| Crystal | Symmetry | Method | Shear modulus μ [GPa] | Modulus of elasticity [GPa] | experiment |
|---|---|---|---|---|---|
| Pd6PtIn | C2/m | r²SCAN | 51 | 141 | - |
| GaCdAgTe3 | I-42d, #122 | r2SCAN+rVV10 | 16 | 42 | - |
| LiGe2N3 | Cmc2_1, #36 | r2SCAN+rVV10 | 94 | 231 | - |
| Co3Lu | Pm-3m, #221 | r²SCAN | 41 | 110 | - |
| K2GeSe3 | P-1, #2 | r²SCAN | 8 | 20 | - |
| Sn2CdHgSb4 | I-4, #82 | r2SCAN+rVV10 | 20 | 53 | - |
| Hf3BN2 | Cmcm | r²SCAN | 162 | 399 | - |
| cubic perovskite strontium titanium oxide | - | r²SCAN | 122 | 302 | shear modulus = 116.8 GPa, Young's modulus = 267 GPa |
| MgAsSe3 | C2/m, #12 | r2SCAN+rVV10 | 17 | 41 | - |
| scheelite-type HfSiO4 | I41/a | r2SCAN+rVV10 | 126 | 326 | HfSiO4 (I41/amd): Young's modulus = 297 GPa (powder, nanoindentation) |
| Ru2CoSc3 | Cmmm, #65 | r²SCAN | 60 | 157 | - |
| ZrHf5C6 | C2/m, #12 | r²SCAN | 191 | 453 | - |